- tin dioxide (SnO2) [No. 180]: SevenNet-0 (machine-learned potential) volume 23 Å³ per atom; vs measured: SnO2 (P42/mnm): volume = 11.91 Å³/atom (diffraction)
- spinel magnesium gallate, +3% biaxial strain in the (001) plane: GFN1-xTB (tight binding) volume 11 Å³ per atom
- Cd3Ga2SnO8 [Cm], +2.4% biaxial strain in the (001) plane: DFT (LDA) volume 13 Å³ per atom
- CdZnGe4O10 [No. 38], -1.6% biaxial strain in the (001) plane: DFT-PBEsol volume 11 Å³ per atom
- zinc-blende SiGe: DFT (LDA) volume 21 Å³ per atom
- Ti3PtSi4 [No. 6], -1.6% biaxial strain in the (001) plane: DFT-PBEsol volume 14 Å³ per atom
- orthorhombic tridymite (silica) [No. 20], +0.75% biaxial strain in the (001) plane: MACE-MPA-0 (machine-learned potential) volume 16 Å³ per atom; vs measured: unstrained SiO2 (C2221): volume = 15.08 Å³/atom (diffraction)
- Al2Ga2NP3 [No. 160], at 1.5 GPa: MACE-MPA-0 (machine-learned potential) volume 18 Å³ per atom
- MgZnAl4O8 [F-43m]: DFT-PBE volume 10 Å³ per atom
- CdTiPAs [No. 160], -1% biaxial strain in the (0001) plane: PET-MAD-S 1.6 (machine-learned potential) volume 25 Å³ per atom
- WGeSi [No. 8], -4.5% uniaxial strain along [010]: DFT-PBEsol volume 14 Å³ per atom
- GaIn3PSb2As [No. 6]: DFT (LDA) volume 28 Å³ per atom
- ZrSnGe3SiN8 [Pm]: PET-OMat-S (machine-learned potential) volume 14 Å³ per atom
- Ag [Fm-3m]: optB88-vdW volume 18 Å³ per atom; vs measured: volume = 16.87 Å³/atom (diffraction)
- AlB2-type YB2 [P6/mmm]: DFT (LDA) volume 12 Å³ per atom; vs measured: volume = 12.12 Å³/atom (diffraction)
- Ge3Si [No. 115]: DFT-r2SCAN volume 22 Å³ per atom